compound; symmetry; system; lab value; method; computed smallest direct gap [eV]
magnesium silver gallium selenide MgAgGaSe3; Cm; -; -; HISS; 1.722
Hg3ZnS2Te2; Pmm2; +2.4% (001) biaxial strain; -; HSE06; 0.303
KGeAs; P63mc; on the lattice of KGeP; -; HSEsol; 1.536
wurtzite beryllium selenide; P63mc; +4.5% shear, axes [1-100] and [11-20]; unstrained BeSe (zincblende, F-43m): smallest direct gap = 5.5 eV (direct gap at zone centre); WC; 3.654
Ba4PbO5; I4; +1% biaxial strain in the (001) plane; -; GW (G0W0@HSE06); 4.093
cesium nitrate; Pmmn; -; -; LDA; 3.125
indium cadmium gallium fluoride InCdGaF6; P312; +3.6% (0001) biaxial strain; -; HSE06; 3.730
YTlGeI6; P312; -; -; GW (G0W0@HSE06); 4.322
chalcopyrite copper aluminum ditelluride; -; -1.6% (001) biaxial strain; unstrained CuAlTe2 (I-42d): band gap = 2.06 eV; M11; 6.546
CdAl2GeN4; I-42m; -; -; HSE06; 3.423
rock-salt BaO; Fm-3m; -1% biaxial strain in the (001) plane; unstrained BaO (NaCl type, Fm-3m): smallest direct gap = 3.98 eV (single crystal, 2 K, direct gap at X point); LDA; 1.593
potassium cadmium tin sulfide K2CdSnS4; I-4; at a pressure of 1 GPa; -; HSE06; 2.805
Na2CdSTe; P3m1; +3.38% shear, axes [1-100] and [0001]; -; DD-r2SCANH; 2.806
Ba4Tl3InBi4; Cm; -; -; optPBE-vdW; 0.935
barium copper telluride BaCu2Te2; I4/mmm; -; -; r2SCAN; 0.412
BaSr3Cl4Br4; I4mm; -; -; DD-r2SCANH; 7.052